Calculated properties

Mn$_8$Pd$_{15}$Ge$_8$F (F-43m, no. 216) was studied in r2SCAN, where its largest atomic moment equals 4.06 μB, its magnetisation equals 0.86 T, its size of the spin polarisation at Fermi level equals 38 % and its lead of parallel spins over the best other order equals 9 meV per magnetic atom.
Within r2SCAN, AlB2-type LuB$_2$ (P6/mmm, no. 191) is found to have a volume of 11.1 Å³/atom. When it is measured, the volume is 11.26 Å³/atom (diffraction).
Within r2SCAN, a V$_\text{Fe}^{×}$ center in LiFe$_3$Rh$_4$ (Im-3m, no. 229) is found to have a change of the net moment by a vacancy of -3.9 μB.
Ti$_5$Ge$_4$ (P6$_3$/mcm, no. 193) was studied in r2SCAN, where its net moment equals 0.00 μB/atom.
Within the study of a defect in DD-RSH-CAM (with r2SCAN+rVV10's lattice and size correction), a H$_\text{i}$ center in NaSiB$_3$ (R-3m, no. 166) is found to have a defect's donor level by DD-RSH-CAM, below the conduction-band bottom of 1.48 eV, a defect's acceptor level by DD-RSH-CAM, above the valence-band top of 2.14 eV, a defect's deepest level by DD-RSH-CAM, from the nearer band edge of 1.48 eV and a formation energy of interstitial H⁺ at the valence-band top, from H2 gas, by DD-RSH-CAM of 0.55 eV.
Pt$_5$Cd$_3$ (I4/mmm, no. 139) was studied in r2SCAN, where its net moment equals 0.00 μB/atom.
Within r2SCAN, Ra$_2$MgMoO$_6$ (Fm-3m, no. 225) is found to have a net moment of 0.00 μB/atom.
Within r2SCAN+rVV10, a v$_\text{V}^{×}$ center in Mg$_4$VS$_5$ (I4/m, no. 87) is found to have a change of the net moment by a vacancy of 2.04 μB.
Within r2SCAN+rVV10, Rh$_5$Bi$_8$ (P-1, no. 2) is found to have a density of 11.87 g/cm³, an energy above competing phases of 39 meV/atom, a cohesive energy of 3.99 eV/atom and a states at Fermi level of 0.48 per eV per atom.
Within r2SCAN+rVV10, SrPtSi (P2$_1$3, no. 198) is found to have a volume of 22.7 Å³/atom.
Within r2SCAN, Ba$_2$Pd$_2$Zn (Immm, no. 71) is found to have a volume of 26.7 Å³/atom.
PaPbPd6 (P4/mmm, tetragonal) was studied in r2SCAN, where its shear modulus equals 47 GPa and its Young's modulus equals 127 GPa.
Within LDA, the (11-20) surface of gamma-MoC (P-6m2) is found to have a work function of 4.55 eV. Measurements on MoC (phase not stated) find a work function of 3.8 eV.
Ag$_2$HgSnS$_4$ (I-4, no. 82) was studied in HSE06, where its theoretical band gap equals 1.09 eV. In the lab, Ag2HgSnS4 (orthorhombic) shows a band gap of 1.45 eV (77 K).
Mn$_5$Ge (Cmmm, no. 65) was studied in r2SCAN, where its bulk modulus equals 72 GPa.
The (001) surface of LiGaO2 (Pnma) was studied in r2SCAN+rVV10, where its ionization energy equals 6.31 eV.
Within HSE06, NaCaO(OH) (Cmcm) is found to have a theoretical band gap of 3.82 eV.
Within r2SCAN+rVV10, a (20-1)-oriented monoclinic Gd$_2$O$_3$ surface is found to have an ionization energy of 6.09 eV.
Within G0W0 with spin-orbit coupling, ZnBe$_2$N$_2$ (P-3m1, no. 164) is found to have a theoretical band gap of 5.05 eV.
Within r2SCAN+rVV10, TeO$_2$ (Pbcn, no. 60) is found to have a net moment of 0.00 μB/atom.
Within r2SCAN, Ba$_2$AgTaO$_5$ (Cmmm, no. 65) is found to have a net moment of 0.00 μB/atom.
Within r2SCAN, a (101)-oriented Zr$_5$Pt$_2$In$_4$ surface (Cmmm, no. 65) is found to have a work function of 4.18 eV.
Li2BaSr2Sc2O5Te2 (I4/mmm) was studied in r2SCAN, where its theoretical band gap equals 2.94 eV.
Sr$_4$Sb$_2$O (I-42d, no. 122) was studied in revTPSS, where its density equals 3.54 g/cm³.